| Crystal | Space group | System | Theory | Result | expt. |
|---|---|---|---|---|---|
| antiperovskite Mn3ZnC | Pm-3m | spins ferromagnetic | AM05 | density of states within about 0.4 eV of the Fermi level 0.825 states/eV per atom; spin polarisation near the Fermi level -27.02 %; largest spin moment on one atom 2.227 μB | Mn3ZnC (Pm-3m): ordered moment = 1.3 μB (powder, for Mn, 295 K, neutron diffraction) |
| CaMg14Nb | P-6m2 | -1.6% biaxial strain in the (0001) plane | DFT (PBE) | density of states within about 0.4 eV of the Fermi level 0.615 states/eV per atom | - |